Computed values

MgO₃Si (R3̄c, No. 167); DFT-PBEsol (remark: without LO-TO splitting); ω_max(Γ): 1043 cm⁻¹; vs measured: MgO3Si (R-3): highest zone-centre phonon = 802 cm⁻¹ (powder, 293 K, Raman spectroscopy)
B2 ZrRu (Pm-3m), +3% biaxial strain in the (001) plane; DFT-PBEsol; product of resistivity and electron mean free path along the c direction: 16.71 10⁻¹⁶ Ω m²; strain energy E_s: 34.49 meV atom⁻¹; avg. in-plane stress (+ = tension): 10.81 GPa
tungsten titanium carbide WTiC₂ (P4̄m2, No. 115), on the lattice of WSiC2; DFT-PBEsol; DOS near E_F (about ±0.2 eV): 0.413 states/eV per atom; ⟨v_F⟩: 5.252 10⁵ m/s; direction-averaged Drude plasma frequency: 5.250 eV; basal-plane Drude plasma energy ħω_p: 5.774 eV; ω_p ∥ c: 4.000 eV; product of resistivity and electron mean free path, averaged over directions: 10.04 10⁻¹⁶ Ω m²
zinc-blende AlP, at 2 GPa; PBEsol+D3; calculated min. direct gap: 3.423 eV; vs measured: AlP (F-43m) at ambient pressure: smallest direct gap = 3.62 eV (experimental value from Madelung's handbook)
GeHfRu₂ (P4/mmm, No. 123); MACE-MPA-0 (machine-learned potential); modulus of rigidity (Hill average): 98.20 GPa; E_VRH: 256.8 GPa; C11: 340.4 GPa; C12: 149.1 GPa; C13: 149.5 GPa; C33: 438.6 GPa
cristobalite-type AsBO₄; r2SCAN+rVV10; calculated energy band gap: 5.3 eV
intermetallic Ta₂RuCu (P4mm, No. 99); r2SCAN+D3(BJ); DOS near E_F (about ±0.2 eV): 0.421 states/eV per atom; ⟨v_F⟩: 4.267 10⁵ m/s
BIn₂PSb₂ (I4̄m2, No. 119); DFT-PBEsol; C44: 39.51 GPa; Poisson's ratio from the Hill-averaged bulk and shear moduli: 0.301; theoretical Vickers hardness (H_v, empirical model): 4.390 GPa; longitudinal wave speed c_L in a polycrystal: 4.276 km s⁻¹; v_t (polycrystal): 2.280 km s⁻¹; Debye temperature Θ_D from the average sound velocity: 257.7 K
AlB2-type B₂Y; DFT (LDA); DOS near E_F (about ±0.4 eV): 0.343 states/eV per atom
ScAl2N3 (I-4m2); DFT (LDA) (remark: doubtful); hole effective mass (harmonic mean over directions): 1.718 m0
aluminum antimonide AlSb (F4̄3m, No. 216); DFT-PBEsol; modulus of rigidity (Hill average): 28.78 GPa; E_VRH: 73.30 GPa; C11: 80.52 GPa; C12: 40.59 GPa; C44: 36.78 GPa; highest zone-center phonon frequency of the computed cell: 336.0 cm⁻¹; vs measured: shear modulus = 33 GPa (polycrystal, 298 K), Young's modulus = 83 GPa (polycrystal, 298 K), C11 = 89.39 GPa (sphalerite, 300 K, ultrasonic wave propagation), C12 = 44.2 GPa (300 K), C44 = 40.76 GPa (single crystal, 298 K)
tantalum silicide Ta₂Si (I4/mcm, No. 140), +3% biaxial strain in the (110) plane; DFT-r2SCAN; λ: 0.536; electronic MFP λ_e (T = 300 K): 3.954 nm
Cs2AgSbCl6 double perovskite (Fm-3m), +2.4% biaxial strain in the (111) plane; GLLB-SC; m_e*: 0.36 m0
ordered Hf₀.₅Ti₁.₅AlC (P3m1, No. 156); PET-OMat-S (machine-learned potential); ΔH_f: -0.7 eV per atom
rutile O₂Sn (P4₂/mnm, No. 136), +2.25% biaxial strain in the (001) plane, other dimensions held; DFT-PBE; calculated energy band gap: 0.3 eV; vs measured: unstrained O2Sn (P42/mnm): band gap = 3.5 eV (approximate)
rutile GeO₂, at 1.5 GPa; DFT-PBEsol; Debye temperature Θ_D from the average sound velocity: 726.6 K; vs measured: GeO2 (tetragonal, P42/mnm) at ambient pressure: Debye temperature = 870 K
wurtzite ZnTe (P63mc); DFT-PBEsol; atomic volume: 28 Å³/atom; vs measured: volume = 27.59 Å³/atom (diffraction)
zinc-blende CdTe (F4̄3m, No. 216), +1% biaxial strain in the (001) plane; DFT-PBE; hole effective mass (harmonic mean over directions): 0.133 m0; strain energy E_s: 0.755 meV atom⁻¹; avg. in-plane stress (+ = tension): 0.378 GPa; vs measured: unstrained CdTe (zincblende, F-43m): hole mass = 0.66 m_e
vanadium molybdenum silicide VMoSi (F4̄3m, No. 216); PET-OMat-S (machine-learned potential); ΔH_f: 0.4 eV per atom
Al2AsP (P-4m2), 4 + 4 superlattice; DFT-PBEsol; calculated energy band gap: 1.2 eV
In₂Ni₃S₂ shandite; DFT-PBEsol; cell length a: 5.319 Å; unit-cell parameter c: 13.39 Å; mass density: 7.133 g/cm^3; average nearest-neighbor distance: 2.300 Å; vs measured: a = 5.37, c = 13.53 Å (shandite, 300 K, hexagonal setting, X-ray diffraction)
phi-AgIn₂, at 4 GPa; DFT-PBE; atomic volume: 22 Å³/atom; vs measured: AgIn2 (I4/mcm) at ambient pressure: volume = 22.17 Å³/atom (diffraction)
rock-salt SrTe; GW (G₀W₀@LDA); calculated energy band gap: 2.7 eV; vs measured: smallest direct gap = 3.6 eV (optical spectroscopy)
wurtzite SZn, -3% uniaxial strain along [0001]; DFT-PBEsol; m_e*: 0.18 m0; vs measured: unstrained SZn (P63mc): electron mass = 0.28 m_e (experimental value quoted from Madelung's 1992 compilation)
yttrium carbide YC₆ (Pm3̄m, No. 221), on the lattice of YB6; DFT-r2SCAN; average nearest-neighbor distance: 1.540 Å; average of the 5 shortest interatomic distances from the C site: 1.837 Å
yttrium aluminum nitride YAlN₂ (P3m1, No. 156); DFT-PBEsol; m_e*: 0.25 m0
molybdenum hafnium carbide MoHfC₂ (P3̄m1, No. 164); DFT-PBEsol; bulk modulus B: 280 GPa
rock-salt ClLi; DFT-PBEsol; atomic volume: 16 Å³/atom; vs measured: volume = 17.00 Å³/atom (diffraction)
AlBP₂ (P3m1, No. 156); DFT-PBEsol; bulk modulus B: 108 GPa
Ga2AlP2As (P3m1); DFT-PBEsol; ΔH_f: -0.4 eV per atom
hexagonal close-packed Os, +1.5% shear strain between [0001] and [1-100]; DFT-PBEsol; DOS near E_F (about ±0.2 eV): 0.589 states/eV per atom; ⟨v_F⟩: 7.997 10⁵ m/s; direction-averaged Drude plasma frequency: 8.586 eV; product of resistivity and electron mean free path, averaged over directions: 5.478 10⁻¹⁶ Ω m²; strain energy E_s: 2.659 meV atom⁻¹; shearing stress (τ): 4.091 GPa
vanadium niobium carbide VNb₂C (P6₃/mmc, No. 194); DFT-PBEsol (remark: not the ground state); ΔH_f: -0.2 eV per atom